Compound  Symmetry  Case  Method  Remark  Result  experimental value
tungstenite (WS2)  P63/mmc  two-dimensional (2D) nanosheet, 1-layer  PET-OMat-S (machine-learned potential)  doubtful: it includes the strain energy of another functional's geometry  formation enthalpy -0.8 eV atom⁻¹  -
HgZn5S3Se3  P3m1  -  PBEsol  -  unit-cell parameter a 3.940 Å; c-axis lattice parameter 19.41 Å  -
ordered Hf0.5Zr0.5O2  Pmmn  (100) face, 5.3 Å slab  LDA  -  mean nearest-neighbor separation 2.071 Å; separation of the film's two opposite outermost atomic planes 3.662 Å; shortest interatomic distance d_min 2.008 Å  -
Ta2Hf2CN3  P-6m2  substitutional Zr impurity at the Hf site, substitution level 1/8  PET-MAD-S 1.6 (machine-learned potential)  -  substitution energy -0.1 eV  -
α-Ga2O3  R-3c  (10-11) face, 8.4 Å slab  PBE+D3  -  CBM depth below vacuum 5.6 eV  Ga2O3 (C2/m): electron affinity = 4 eV (approximate)
InAlS3  R3c  -  PBEsol  -  electron effective mass 0.14 m_e  -
ordered Ge1.5Si1.5N4  Imm2  neutral Ge antisite on the Si site (6-fold site), pure-element reservoirs, 28-atom supercell  PBE  -  energy of formation 2.6 eV  -
Pt  Fm-3m  -  WC+SOC  -  DOS within ~0.2 eV of E_F 1.647 states/eV per atom; Fermi-surface average of v_F 3.880 10⁵ m/s  -
monoclinic Ga2S3  Cc  -  r2SCAN+rVV10  -  volume 21 Å³ per atom  volume = 21.34 Å³/atom (294 K, diffraction)
TiS  P63/mmc  (10-10) face, 11.3 Å slab  PBE  -  surface energy γ 1.0 J/m2  -
NbMoS4  Cm  sheet, 1 layer  PBE  -  DOS within ~0.2 eV of E_F 0.488 states/eV per atom  -
LaYTa2O8  P2  -  PBE  -  crystallographic density D_x 7.437 g cm⁻³; mean nearest-neighbor separation 2.005 Å; unit-cell parameter a 5.242 Å; length of lattice vector b 5.671 Å; c-axis lattice parameter 5.427 Å; conventional unit cell angle β 96.59 °  -
HfSnO4  P-421m  -  HSE06@PBE  -  calculated lowest direct bandgap 4.062 eV  -
Sb2SeTe2  R3m  neutral Te antisite on the Sb site (next to 6 Te), 35-atom simulation cell  PBE+D3(BJ)  -  average nearest-neighbor outward relaxation at the defect site 0.030 Å; maximum host-atom displacement 0.083 Å  -
InScS3  P63/mmc  -  PBE  -  calculated lowest direct bandgap 0.970 eV  -
WMoGeSi3  Amm2  -  PBE  -  unit-cell parameter a 4.601 Å; length of lattice vector b 4.602 Å; c-axis lattice parameter 7.967 Å  -
ordered Li2S0.5Se0.5  R-3m  (11-20) face, 8.3 Å slab  PBE  -  surface energy γ 0.4 J/m2  -
K3Ta2NbO9  P-3m1  neutral O vacancy defect (next to 2 Ta), 30-atom simulation cell  PBE  doubtful: the moment doesn't fit the electron count, so bands are partly filled on this k-mesh  net μ_spin per cell 0.789 μB; maximum atom-resolved spin moment 0.085 μB  -
RuRh3  Pm-3m  -  PBEsol  -  volume 13 Å³ per atom  -
GeSiN2O  Cm  (010) face, 4.5 Å slab  HSE06  -  IP 7.1 eV  -
In2GaPAs2  P3m1  -  HSE06  -  calculated lowest direct bandgap 0.522 eV  -
NiTi  -  (010) thin film, ca. 10 Å thick, outermost nickel exchanged for palladium  rev-vdW-DF2  -  DOS within ~0.2 eV of E_F 1.319 states/eV per atom  -
ordered Zr0.75Ti0.25C  Pm-3m  neutral Ti antisite on the Zr site, 32-atom simulation cell  LDA  -  DOS within ~0.4 eV of E_F 0.170 states/eV per atom  -
WSSe  -  two-dimensional (2D) nanosheet  r2SCAN  doubtful  IP 6.0 eV  -
FeAs4  C2/c  (001) face, 20.7 Å slab  PET-OMat-S (machine-learned potential)  -  surface energy γ 0.5 J/m2  -
FeTeS  Pmn21  -  PBE  doubtful  electron effective mass 1.41 m_e  -
ordered ZnSe0.25Te0.75  P-4m2  neutral Se vacancy defect, pure-element reservoirs, 32-atom supercell  MACE-MPA-0 (machine-learned potential)  -  energy of formation 3.1 eV  -
cotunnite (PbCl2)  Pnma  Sn substituting for Pb, 1 in 8  LDA  doubtful: it includes the strain energy of another functional's geometry  substitution energy 0.5 eV  -
PtCuSn2  Pnnm  (010) surface, 7.0 Å film  LDA  doubtful: it includes the strain energy of another functional's geometry  surface energy γ 1.1 J/m2  -
ordered In0.6Al0.4As0.8Sb0.2  P1  substitutional Ge impurity at the In site (site 1 of 3), substitution level 1/9  LAK  doubtful: it includes the strain energy of another functional's geometry  substitution energy 1.6 eV  -
Ta2PdS6  C2/m  -  PBE+D3(BJ)  -  mean spacing of neighbouring layers 5.690 Å  -
BiSbS3  P21/m  two-dimensional (2D) nanosheet, 2-layer-thick film  PBE+D3(BJ)  -  cleavage energy E_cl 0.3 J/m2  -